Computed values

Task: estimate the HSE06 result for Fe3GeO4 (I-42m) (remark: not the ground state).
Answer: calculated bandgap energy 0.00 eV

Q: What does mBEEF give for americium(III) oxychloride (No. 129) (under uniaxial strain of +0.75% in the [110] direction)?
A: The magnetic moment per atom is 2.00 μ_B/atom.

Q: What does vdW-DF3-opt1 give for ordered NiGe0.5Si0.5 (No. 4)?
A: The volume is 12.1 Å3/atom.

Task: estimate the HSE12s result for SnSiO4 (P4122) (remark: doubtful: it includes the strain energy of another functional's geometry).
Answer: total energy with respect to the F-43m-ordered phase 34.46 meV per atom

Q: What does MACE-MPA-0 (machine-learned potential) give for Ni7Ge2Si2 (No. 156) (under 9 GPa pressure)?
A: The volume is 11.6 Å3/atom.

Task: estimate the rVV10 result for C14H16Cl2N2O6 (P-1).
Answer: volume 9.5 Å3/atom
Experiment gives it a volume of 9.91 Å³/atom (180 K, diffraction).

Q: What does r2SCAN give for Ti2FeIr2CuGa2 (No. 115) (P-4m2-ordered, unlike-pair fraction 67%)?
A: The DOS within ~0.4 eV of EF is 0.379 states/eV per atom.

Q: What does PBEsol give for MnRh5Ag2 (No. 139) (remark: not the ground state)?
A: The lowest ω_opt(Γ) (< 0 if imaginary) is 106.0 cm⁻¹.